First-principles data

monoclinic germania (P2₁/c, no. 14) was studied in DFT (LDA), where its volume equals 16 Å³ per atom. Measurements on GeO2 (P42/mnm) find a volume of 9.26 Å³/atom (diffraction).
Within DFT (LDA), a 2D sheet of SbScSe₃ (remark: doubtful) is found to have an electron affinity of 5.4 eV.
Zn2P2O7 (P21/c) was studied in DFT-PBEsol (remark: without LO-TO splitting), where its highest zone-center phonon equals 1166 cm⁻¹.
Within DFT-r2SCAN, hexagonal RuSeTeZr₆ (P6̄, no. 174) is found to have a density of states within about 0.2 eV of the Fermi level of 0.706 states/eV per atom.
monoclinic Co₇Ti₃ (C2/m, no. 12) was studied in MACE-MPA-0 (machine-learned potential) (remark: without LO-TO splitting), where its highest zone-center phonon equals 279 cm⁻¹.
trigonal P₂RaZn₂ (P3̄m1, no. 164) was studied in TM, where its electron effective mass equals 0.35 electron masses.
Within rev-vdW-DF2, trigonal Hf₂Pt₂S₁₀V (P3̄m1, no. 164) is found to have a largest spin moment on one atom of 1.149 μB.
Within PBEsol+SOC, tetragonal CuFe₃Pt₄ (P4/mmm, no. 123) is found to have a density of states within about 0.2 eV of the Fermi level of 0.676 states/eV per atom, a largest spin moment on one atom of 2.813 μB and a largest orbital moment on one atom, in size of 0.063 μB.